{"compound": "silicon(IV) oxide (SiO2)", "space_group": "Cc, #9", "method": "r²SCAN", "theoretical direct gap Eg,dir [eV]": 6.169, "measured": "SiO2 (P42/mnm): optical gap 8.75 eV (single crystal, 290 K, optical absorption threshold)"}
{"compound": "ordered Hf0.75Zr0.25O2", "space_group": "C2/m, #12", "method": "HSE06@PBE", "theoretical direct gap Eg,dir [eV]": 5.786}
{"compound": "Ge2Bi2Se2Te3", "space_group": "Cm, #8", "method": "GGA-PBEsol", "remark": "doubtful: the gap is so narrow that the bands may be crossed or inverted", "theoretical direct gap Eg,dir [eV]": 0.279}
{"compound": "GaB2N2P", "space_group": "P3m1, #156", "method": "PBE0", "theoretical direct gap Eg,dir [eV]": 2.514}
{"compound": "rutile tin(IV) oxide", "system": "[100] axis strained uniaxially by -1.5%", "method": "GGA-PBE", "theoretical direct gap Eg,dir [eV]": 1.101, "measured": "unstrained SnO2 (P42/mnm): band gap 3.5 eV (approximate)"}
{"compound": "PbAl2BaO6", "space_group": "I-42m, #121", "method": "r²SCAN", "remark": "doubtful: the gap is so narrow that the bands may be crossed or inverted", "theoretical direct gap Eg,dir [eV]": 0.141}
{"compound": "zirconium(IV) oxide (ZrO2)", "space_group": "P4_2/nmc, #137", "system": "[110]–[001] shear strain: +2.25%", "method": "HSE06@PBE", "theoretical direct gap Eg,dir [eV]": 6.210, "measured": "ZrO2 (tetragonal, P42/nmc): smallest direct gap 5.87 eV (film, nanostructure, 5 nm layers in Al2O3 nanolaminate, Al2O3 absorption subtracted, optical transmission and reflection)"}
{"compound": "AlVO4", "space_group": "P-421m", "method": "GGA-PBEsol", "theoretical direct gap Eg,dir [eV]": 1.086}
{"compound": "GeSi2", "space_group": "P-3m1, #164", "system": "[1-100] axis strained uniaxially by +2.4%", "method": "GGA-PBE", "theoretical direct gap Eg,dir [eV]": 0.938}
{"compound": "wurtzite CdS", "space_group": "P63mc", "method": "PBE0", "theoretical direct gap Eg,dir [eV]": 2.732, "measured": "band gap 2.42 eV (bulk)"}
{"compound": "Cd4SSeTe2", "space_group": "Pm", "method": "HSE06@PBE", "theoretical direct gap Eg,dir [eV]": 0.770}
{"compound": "ordered Si0.5Ge0.5", "space_group": "Pmma, #51", "system": "biaxially strained by -1.2% in the (100) plane", "method": "B3LYP", "remark": "doubtful: the step to a band edge, which was taken from another method's bands, may not hold here", "theoretical direct gap Eg,dir [eV]": 1.587}